Simulation summary

We ran MACE-MPA-0 (machine-learned potential) on Ba2ZrTiN4 [P4mm] and found that its minimum optical phonon frequency ω_min at the Γ point (imaginary modes negative) is 74.95 cm⁻¹.
When ZrTaSnS6 [P3m1, trigonal] is calculated with r²SCAN+D3(BJ), the minimum optical phonon frequency ω_min at the Γ point (imaginary modes negative) is 23.13 cm⁻¹.
We ran DFT-PBEsol on SnZrCl6 [R-3, rhombohedral] (remark: without LO-TO splitting) and found that its ω_max(Γ) is 321 cm⁻¹.
When In3GaP3As [Amm2, orthorhombic] is calculated with GAM, the calculated direct band gap is 0.575 eV.
When GaSH [P-6m2, hexagonal] is calculated with PET-OMAD-S (machine-learned potential), the atomic volume is 11.7 Å³ per atom.
We ran evGW0@PBEsol on CaSiSeO6 [P312, trigonal] (on the lattice of CaGeSeO6) and found that its calculated band gap is 5.43 eV.
When corundum-type Mn2O3 [R-3c] is calculated with DFT-r2SCAN, the minimum optical phonon frequency ω_min at the Γ point (imaginary modes negative) is -286.0 cm⁻¹.
When BaCa3S4 [Cmmm, orthorhombic] (+3% shear strain between [001] and [100]) is calculated with PET-MAD-S 1.6 (machine-learned potential), the strain-induced change in total energy is 3.526 meV/atom and the shearing stress is 1.454 GPa.
We ran PET-OMAD-S (machine-learned potential) on Rh5Zn [Cmmm] and found that its G_VRH is 124.9 GPa, its Hill-averaged Young's modulus is 318.9 GPa, its isotropic Poisson ratio (VRH) is 0.277, its speed of sound (longitudinal, polycrystalline) is 5.823 km s⁻¹, its polycrystalline shear wave velocity is 3.236 km s⁻¹ and its Debye temperature from elastic wave velocities is 451.1 K.
We ran Stillinger-Weber (force field) on Cd2TeS [P-4m2, tetragonal] and found that its CdTe–CdS mixing energy (F-43m endmembers as reference) is 37.15 meV/atom.
We ran r²SCAN+D3(BJ) on SnPt3S6Se2 [P3m1, trigonal] and found that its atomic volume is 20.4 Å³ per atom.
We ran DFT-PBEsol on Ba2SrCaCu [P4/mmm] and found that its enthalpy of formation is 0.04 eV atom⁻¹.
When Mg3STe2 [P-3m1, trigonal] (-1% biaxial strain in the (10-10) plane) is calculated with DD-r²SCANH, the calculated band gap is 1.61 eV.
We ran PBEsol+D3(BJ) on BaAl2Te4 [P4/nbm, tetragonal] and found that its enthalpy of formation is -0.86 eV atom⁻¹.
We ran RS-DDH on CdZn3S4 [R3m, rhombohedral] and found that its calculated band gap is 2.90 eV. In the lab, Cd0.25Zn0.75S (alloy, P63mc) shows a band gap of 3.2 eV (film, optical absorption).
When Nb4Al3 [P6/mmm, hexagonal] is calculated with r²SCAN+SOC, the enthalpy of formation is -0.34 eV atom⁻¹.